Ge7STe6 in R-3m
functional: DFT (PBEsol)
lowest zone-centre optic mode frequency (negative when imaginary): -96.05 cm^-1

Al2Ga3P3As2 in R3m, No. 160
functional: PET-OMAD-S (machine-learned potential)
formation enthalpy: -0.4 eV atom⁻¹

Pt7Te in Fm-3m, No. 225
functional: DFT (PBEsol)
ρ(300 K): 66 micro-ohm cm

Cu4YMg in F-43m, No. 216
functional: r2SCAN-L
formation enthalpy: -0.2 eV atom⁻¹

AsSeCl in P3m1, No. 156, +1.5% biaxial strain in the (0001) plane
functional: HSE06+D3
unit cell dimension a: 3.751 Å
cell length c: 6.100 Å
mass density: 4.230 g cm⁻³
average nearest-neighbor distance: 2.625 Å
smallest first-neighbour distance of selenium: 2.586 Å
largest Se–ligand distance in the first coordination shell: 2.586 Å

Ta2C in R-3m, No. 166
functional: AM05
calculated bandgap: 0.0 eV
measured: Ta2C (hexagonal): band gap 0 eV (metallic, no gap)

ZnMnIn2F6 in Fm-3m, No. 225, +2% biaxial strain in the (110) plane, other dimensions held
functional: hybrid DFT (HSE06)
average nearest-neighbor distance: 2.277 Å
smallest first-neighbour distance of indium: 2.977 Å
largest In–ligand distance in the first coordination shell: 3.061 Å

AlBNP in Pmm2, No. 25, -2% biaxial strain in the (010) plane
functional: hybrid DFT (HSE06)
V/N: 11 Å³ per atom

MoS3 in Imma, No. 74, +2% biaxial strain in the (001) plane
functional: r2SCAN+SOC
V/N: 20 Å³ per atom

SnSi3 in Cmcm, No. 63
functional: hybrid DFT (HSE06)
calculated bandgap: 0.0 eV

LuCsS2 in P6_3/mmc, No. 194
functional: DFT (r2SCAN)
unit cell dimension a: 3.997 Å
cell length c: 16.05 Å
mass density: 5.564 g cm⁻³
average nearest-neighbor distance: 2.903 Å
measured: a = 3.98 Å

Zn2NiSr in R3m, No. 160, on the lattice of SrNiCu2
functional: DFT (r2SCAN)
lowest zone-centre optic mode frequency (negative when imaginary): 80.32 cm^-1

As2SSe2 in R-3m, No. 166, +1.5% biaxial strain in the (0001) plane
functional: CHGNet 0.3.0+D3(BJ) (machine-learned potential)
elastic strain energy: 1.327 meV atom⁻¹
average in-plane stress (σ_xx + σ_yy)/2 (tensile > 0): 0.574 GPa

V4S3O3 in C2, No. 5
functional: DFT (r2SCAN)
magnetization M: 0.8 Bohr magnetons per atom

MgCN2 in P63/mmc, +4.5% shear strain between [1-100] and [0001]
functional: DFT (PBEsol)
lowest zone-centre optic mode frequency (negative when imaginary): 39.42 cm^-1
direction-averaged optical dielectric constant: 3.433
zero-frequency electronic refractive index (directional average): 1.853

GaSnAgF6 in P3, No. 143, +1.5% biaxial strain in the (0001) plane
functional: SevenNet-l3i5 (machine-learned potential)
elastic strain energy: 1.547 meV atom⁻¹
average in-plane stress (σ_xx + σ_yy)/2 (tensile > 0): 1.057 GPa